Simulation summary

* Na2ZnBr4 (space group Pnma), (001) biaxial strain, ε_∥ = -2.25%, ε_⊥ = 0: HSE06@PBE calculated bandgap 5.03 eV
* Li2O (space group Fm-3m), at 16 GPa: HSE06@PBE calculated E_g (direct) 8.283 eV
* Ni2CuIn3 (space group Cmmm), lattice fixed to that of Ni2AuIn3: rSCAN density of states within about 0.2 eV of the Fermi energy 0.486 states/eV per atom
* hcp titanium: EAM (force field) G_VRH 37.46 GPa, modulus of elasticity (Hill average) 100.5 GPa, elastic constant C11 148.6 GPa, elastic constant C12 88.93 GPa, elastic constant C13 68.44 GPa, elastic constant C33 202.3 GPa [observed: shear modulus = 43 GPa (α hcp), Young's modulus = 107 GPa (α (hcp), 298 K), C11 = 162.4 GPa (single crystal, 300 K), C12 = 92 GPa (hcp), C13 = 66 GPa (α (hcp), single crystal, 298 K), C33 = 180.7 GPa (hcp, single crystal, 298 K)]
* Fe2AlO4 spinel (space group Fd-3m), +3.6% shear strain between [001] and [110]: GGA-PBEsol avg. NN distance r_NN 1.874 Å, shortest Fe–X distance (X in the first shell) 2.063 Å, longest Fe bond length in the first coordination shell 2.080 Å
* YReSi (space group P4/nmm): PET-OMat-S (machine-learned potential) lowest optical phonon frequency at Γ (imaginary shown as negative) -112.6 1/cm
* Sr2TiRuO6 (space group P4/mbm), +2% biaxial strain in the (001) plane: r²SCAN density of states within about 0.4 eV of the Fermi energy 0.181 states/eV per atom, spin polarization near the Fermi level -87.89 %, largest local magnetic moment (spin contribution) 1.470 Bohr magnetons
* tungsten disulphide (space group P6_3/mmc), (0001) plane strained biaxially by -2%: vdW-DF-cx E_strain 13.90 meV atom⁻¹, average in-plane normal stress (+ tensile, − compressive) -6.482 GPa
* 4H-germanium carbide (space group P6_3mc), (0001) plane strained biaxially by +2%: MACE-MPA-0 (machine-learned potential) lowest optical phonon frequency at Γ (imaginary shown as negative) 109.3 1/cm
* Sn5Ge (space group F222), (001) plane strained biaxially by -1%: GGA-PBEsol density of states within about 0.2 eV of the Fermi energy 0.440 states/eV per atom, E_strain 1.856 meV atom⁻¹, average in-plane normal stress (+ tensile, − compressive) -1.089 GPa
* berndtite (tin(IV) sulfide) (space group P-3m1), under uniaxial strain of -1% in the [11-20] direction: GW (G0W0 from PBE) calculated bandgap 1.96 eV [observed: unstrained SnS2 (berndtite, P-3m1): band gap = 2.1 eV]
* In6GaAs7 (space group R3m): DFT-LDA formation energy per atom -0.22 eV/atom
* ordered ZrS1.5Se0.5 (space group P3m1): MACE-MPA-0+D3(BJ) (machine-learned potential) (remark: without LO-TO splitting) highest optical phonon frequency at Γ 320 1/cm
* GdPt2AgZn2 (space group Imm2): GGA-PBE formation energy per atom -0.69 eV/atom
* Mg2Cd2SeTe3 (space group C2): HSE calculated E_g (direct) 2.300 eV
* AgCu2Al (space group R-3m), 4 GPa: GGA-PBE length of lattice vector a 4.253 Å, lattice parameter c 20.91 Å, ρ 7.966 g cm⁻³, avg. NN distance r_NN 2.530 Å, shortest Al–X distance (X in the first shell) 2.574 Å, longest Al bond length in the first coordination shell 2.903 Å
* ScSbSe2Te (space group R3m): PBE+D3(BJ) lowest optical phonon frequency at Γ (imaginary shown as negative) 52.15 1/cm
* metacinnabar (mercuric sulfide): DFT-LDA mean atomic volume 25.1 A^3/atom [observed: volume = 25.05 Å³/atom (diffraction)]
* ordered Ge0.5Si0.5O2 (space group Cmmm), (001) plane strained biaxially by +3%: GGA-PBEsol longest O bond length in the first coordination shell 2.004 Å, ε_⊥ (normal to the (001) plane) -1.542 %
* LaLuAl2O6 (space group P-3m1), 12 GPa: r²SCAN mean atomic volume 11.6 A^3/atom
* AgAlZr2O6 (space group P4/mmm), lattice fixed to that of AgAlTi2O6: GGA-PBEsol (remark: doubtful: the average over energy may be far from the value at the Fermi level itself, and can even change the other way) density of states within about 0.2 eV of the Fermi energy 0.169 states/eV per atom
* CuAu-ordered GaAlN2 (space group P-4m2), -2% biaxial strain in the (001) plane: vdW-DF (remark: without LO-TO splitting) highest optical phonon frequency at Γ 687 1/cm
* Ti3W3Ir2 (space group Pmm2), (001) plane strained biaxially by -2.4%: r²SCAN mean atomic volume 15.0 A^3/atom
* GeH (space group P42/mmc): MACE-MPA-0 (machine-learned potential) mean atomic volume 12.1 A^3/atom
* indium(II) sulfide, nanosheet, uniaxial strain of +1.5% parallel to the shortest primitive vector: PET-OMAD-S (machine-learned potential) (remark: without LO-TO splitting) highest optical phonon frequency at Γ 286 1/cm
* Ti2CuAl (space group P3m1): GGA-PBEsol mean atomic volume 15.1 A^3/atom
* anatase-type SnO2 (space group I41/amd): PBE0 calculated E_g (direct) 4.494 eV [observed: SnO2 (P42/mnm): band gap = 3.7 eV (n-type)]
* Mn2FeNi (space group P4/mmm): WC calculated bandgap 0.00 eV
* niobia (space group I4/mmm): GGA-PBE mean atomic volume 19.2 A^3/atom [observed: Nb2O5 (C2/c): volume = 11.91 Å³/atom (diffraction)]
* TaWS3Te (space group P3m1): PBE+D3(BJ) formation energy per atom -0.77 eV/atom
* BaSrHfSnO6 (space group Pmmm), under uniaxial strain of -1.6% in the [010] direction: PET-OMAD-S (machine-learned potential) E_strain 2.666 meV atom⁻¹, stress along the uniaxial loading direction (positive for tension) -3.848 GPa
* Mg3NF3 (space group Pm-3m): HSE06@PBE calculated bandgap 5.20 eV